Calculated properties

Q: What does r2SCAN+D3(BJ) give for C8H18N2O4 (space group C2/m) (at 1 GPa) (remark: doubtful)?
A: The orientationally averaged effective hole mass (harmonic average) is 3.660 m_e.

Task: estimate the rVV10 result for monoclinic C7H11NO4 (space group P2_1, no. 4) (at 1 GPa).
Answer: orientationally averaged effective hole mass (harmonic average) 3.199 m_e

Q: What does rVV10 give for triclinic C4H12Br6O4Ta2 (space group P-1, no. 2) (-3% biaxial strain in the (001) plane)?
A: The orientationally averaged effective hole mass (harmonic average) is 2.714 m_e, the energy relative to the unstrained structure is 3.011 meV/atom and the mean in-plane stress σ∥ (positive = tensile) is -1.218 GPa.

Q: What does TM give for rhombohedral Au2Br6Te (space group R-3, no. 148) (remark: doubtful)?
A: The orientationally averaged effective hole mass (harmonic average) is 1.380 m_e.

Task: estimate the optB88-vdW result for monoclinic PtS4Sn (space group P2/m, no. 10).
Answer: orientationally averaged effective hole mass (harmonic average) 0.437 m_e

Q: What does TASK give for cubic HgKSbSr (space group P-43m, no. 215)?
A: The orientationally averaged effective hole mass (harmonic average) is 0.412 m_e.

Task: estimate the r²SCAN result for In5GaP4Sb2 (space group Pmm2) (remark: doubtful: the gap is so narrow that the bands may be inverted).
Answer: orientationally averaged effective hole mass (harmonic average) 0.075 m_e

Q: What does HSE06 give for hexagonal caesium manganese bromide (space group P6_3/mmc, no. 194) (+2% biaxial strain in the (0001) plane) (remark: not the ground state)?
A: The orientationally averaged effective hole mass (harmonic average) is 1.069 m_e and the largest single-site spin moment (m_max) is 4.620 μ_B.
In experiments on unstrained CsMnBr3 (P63/mmc), the ordered moment is 3.3 μB (for Mn, extrapolated to 0 K, by neutron scattering).

Task: estimate the r2SCAN+rVV10 result for BrCsI2Sn perovskite (space group P4/mmm, no. 123).
Answer: orientationally averaged effective hole mass (harmonic average) 0.046 m_e

Task: estimate the r2SCAN+D3(BJ) result for triclinic C12H14Cl4N4O2Pt (space group P-1, no. 2) (remark: doubtful).
Answer: orientationally averaged effective hole mass (harmonic average) 8.246 m_e

Task: estimate the HISS+SOC result for C26H26Br2N2Te3 (space group P-1) (remark: doubtful).
Answer: orientationally averaged effective hole mass (harmonic average) 2.439 m_e

Task: estimate the r²SCAN result for monoclinic Mg2PbSeTe2 (space group Cm, no. 8).
Answer: orientationally averaged effective hole mass (harmonic average) 0.698 m_e

Q: What does PBEsol give for La3Y2LuO9 (space group P3m1) (-0.75% biaxial strain in the (10-10) plane) (remark: doubtful)?
A: The orientationally averaged effective hole mass (harmonic average) is 3.868 m_e.

Q: What does r²SCAN give for monoclinic O6SbSr2Y (space group P2_1/c, no. 14) (at 8 GPa) (remark: doubtful)?
A: The orientationally averaged effective hole mass (harmonic average) is 5.957 m_e.

Task: estimate the r2SCAN+D3(BJ)-ATM result for triclinic C7H6ClN3O4S2 (space group P1, no. 1) (+1% biaxial strain in the (001) plane) (remark: doubtful).
Answer: orientationally averaged effective hole mass (harmonic average) 5.857 m_e

Q: What does PBEsol give for orthorhombic Cd2PbSTe2 (space group Imm2, no. 44)?
A: The orientationally averaged effective hole mass (harmonic average) is 0.687 m_e.